Calculated properties

## Bi2RbKS4 [C2]
r2SCAN results
lowest ω_opt(Γ) (< 0 if imaginary): 47.11 cm^-1

## SnSrBaO4 [Cmcm]
r2SCAN results
computed bandgap: 3.48 eV

## AuPt7 [Fm-3m]
EAM (force field) results
remark: without LO-TO splitting
maximum zone-center phonon frequency (no LO-TO splitting): 159 cm^-1

## KRbRuO2Cl4 [I-4m2]
vdW-DF-cx results
directional harmonic mean hole mass ⟨1/m_h*⟩⁻¹: 2.791 mₑ

## AlGa3P3Sb [R3m]
GAM results
formation enthalpy: -0.13 eV atom⁻¹

## Be3MgS2Te2 [Amm2]
PET-OMAD-S (machine-learned potential) results
B_0: 59 GPa

## Ir3Cr [Pm-3m], uniaxial strain ∥ [111]: +1%
PBEsol results
remark: without LO-TO splitting
maximum zone-center phonon frequency (no LO-TO splitting): 190 cm^-1

## SnHgAu2SeTe3 [Cm]
SG4 results
formation enthalpy: -0.05 eV atom⁻¹

## CuTi6Te2 [P-62m]
PET-OMAD-S (machine-learned potential) results
B_0: 122 GPa

## Ni2LaMgGe2 [P-3m1], at the lattice parameters of MgLaNi2Si2
GAM results
electronic DOS in a window of about ±0.2 eV centered on the Fermi energy: 0.580 states/eV per atom

## Ta2SrBaN2O4 [I4mm]
PBEsol results
average volume per atom: 13.6 Å³ per atom

## Au2CuAsTe4 [I-42m]
TM results
average volume per atom: 28.5 Å³ per atom

## β-Si3N4 [P6_3/m], under uniaxial strain of -2.25% in the [11-20] direction, other dimensions fixed
r2SCANh results
computed E_g (direct): 5.974 eV
expt.: unstrained Si3N4 (Fd-3m): band gap = 5.05 eV

## MoWS3Se [P3m1], uniaxial strain ∥ [0001]: +3.6%
r2SCAN+D3(BJ) results
remark: without LO-TO splitting
maximum zone-center phonon frequency (no LO-TO splitting): 467 cm^-1

## CdBaOSe [P6_3mc], +0.75% biaxial strain parallel to (0001)
r2SCAN+D4 results
static dielectric constant: 11.1

## NiCu2Ba [R3m]
PBEsol results
average volume per atom: 19.9 Å³ per atom

## Zn3MgS4 [P-43m], -3% biaxial strain parallel to (001)
OFR2 results
average volume per atom: 19.5 Å³ per atom

## WAlGaO6 [P-31c]
r2SCAN+D3(BJ) results
static dielectric constant: 30.1

## Al2In3AsSb4 [R3m], +2% biaxial strain parallel to (10-10)
r2SCAN results
strain energy E_s: 7.401 meV/atom
direction-averaged in-plane stress σ_ip (positive for tension): 1.838 GPa

## B19 WIr [Pmma]
LDA results
remark: doubtful: it includes the strain energy of another functional's geometry
formation enthalpy: -0.31 eV atom⁻¹

## hcp Ni [P63/mmc]
PET-OMat-S (machine-learned potential) results
lowest ω_opt(Γ) (< 0 if imaginary): 130.8 cm^-1

## Ga2Se2S3 [C2/m]
HSE06+D3(BJ) results
directional harmonic mean hole mass ⟨1/m_h*⟩⁻¹: 0.315 mₑ
VRH shear modulus G: 18.92 GPa
polycrystalline Young's modulus (Hill): 46.47 GPa
largest normal-mode wavenumber at the simulation cell's Brillouin-zone center: 373.9 cm^-1
ν_VRH: 0.228

## Ni4PdCo [P3m1]
LDA results
electronic DOS in a window of about ±0.2 eV centered on the Fermi energy: 1.498 states/eV per atom
near-E_F spin polarization: -73.74 %
max. atomic spin moment m_s: 1.671 μ_B

## TlLiCs2Cl6 [Fm-3m]
PBEsol results
average volume per atom: 27.5 Å³ per atom